Calculated properties

HoY2O4I (space group P4/mmm), on the lattice of HoBi2O4I by HSE06 → magnetic moment 0.50 μB/atom
Zn4FeSc2Ge2 (space group I4/mmm, no. 139) by PBEsol → magnetic moment 0.20 μB/atom
Co8Fe (space group I4/mmm, no. 139), +1.6% uniaxial strain along [100] by r2SCAN → magnetic moment 1.89 μB/atom
GaPt2Fe (space group P4/mmm, no. 123) by HSE06 → magnetic moment 0.94 μB/atom
FeCs2BrF6 (space group I4/mmm, no. 139), +2.4% uniaxial strain along [110], other dimensions held by LDA+U → magnetic moment 0.50 μB/atom
NiLiNaKO2 (space group I-4m2, no. 119) by r2SCAN → magnetic moment 0.17 μB/atom
Co6NiGe2Si2 (space group P3m1) by r2SCAN → magnetic moment 0.60 μB/atom
Al2Cu3Mn (space group P4/mmm, no. 123) by PBEsol (remark: not the ground state) → magnetic moment 0.59 μB/atom
MgV2Se4 (space group Fd-3m) by PBEsol → magnetic moment 0.57 μB/atom
Ni4RuHf (space group F-43m, no. 216) by MS1 → magnetic moment 0.35 μB/atom
VO (vanadium monoxide) (space group I-4m2, no. 119) by HISS → magnetic moment 0.00 μB/atom
C10H6Cl2CuI4N2 (space group P-1) by HSE06+D3(BJ) → magnetic moment 0.04 μB/atom
InAuMn (space group I4mm, no. 107) by rSCAN → magnetic moment 1.31 μB/atom
Au2UBa2S5 (space group C2/m, no. 12) by optB88-vdW+U+SOC → magnetic moment 0.16 μB/atom
UAs (uranium arsenide) (space group P63/mmc, no. 194) by PBEsol → magnetic moment 1.39 μB/atom
MoVCrN3 (space group P3m1, no. 156) by r2SCAN → magnetic moment 0.60 μB/atom
NpN (space group Fm-3m) by PBEsol → magnetic moment 1.40 μB/atom; vs experimental value: saturation moment per atom = 0.7 μB (NaCl type, extrapolated to 0 K)
NpSe (space group Fm-3m) by TASK → magnetic moment 2.34 μB/atom
CuNi6Pt (space group P4/mmm, no. 123) by HSE06 → magnetic moment 0.73 μB/atom
RhMn2Se4 (space group C2/m, no. 12), spins parallel by WC → magnetic moment 0.77 μB/atom
Ni3PdPt (space group Imm2, no. 44) by mBEEF → magnetic moment 0.62 μB/atom
CuLiNaF6 (space group P312, no. 149) by N12 → magnetic moment 0.11 μB/atom
NiCo2Ta (space group I-4m2, no. 119), +1.5% shear strain between [100] and [001] by r2SCAN → magnetic moment 0.52 μB/atom
NaHoO2 (space group C2/m), P2/m order with 50% unlike pairs by HSE06 → magnetic moment 1.00 μB/atom
MnTe (manganese(II) telluride) (space group P4/nmm, no. 129), on the lattice of CoTe by LDA → magnetic moment 0.77 μB/atom
Cu5NiPt4 (space group P4/mmm, no. 123), +2% biaxial strain in the (001) plane by r2SCAN → magnetic moment 0.07 μB/atom
L12-ordered Pt3Co, +1% biaxial strain in the (110) plane by r2SCAN (remark: doubtful: the run may have ended in a false, metastable or unconverged electronic or spin state) → magnetic moment 0.84 μB/atom; vs experimental value: unstrained Co0.25Pt0.75 (Pm-3m): saturation moment per atom = 0.7 μB
Pt7Fe2 (space group P-31m, no. 162) by PBEsol+SOC → magnetic moment 0.91 μB/atom
CoTaSe5 (space group Cmcm, no. 63), on the lattice of TaCoTe5 by rVV10 → magnetic moment 0.09 μB/atom
LaFeO3 (lanthanum orthoferrite) (space group R-3c, no. 167) by PBEsol → magnetic moment 0.58 μB/atom; vs experimental value: LaFeO3 (orthorhombic perovskite, Pnma): saturation moment per atom = 0.0088 μB (single crystal, in a saturating field, weak ferromagnetic moment of canted antiferromagnet)
SnCoIrMn (space group F-43m, no. 216), +1% uniaxial strain along [110] by r2SCAN → magnetic moment 1.27 μB/atom
PtCoRhTa (space group Pmmm, no. 47), -1% uniaxial strain along [001] by r2SCAN → magnetic moment 0.23 μB/atom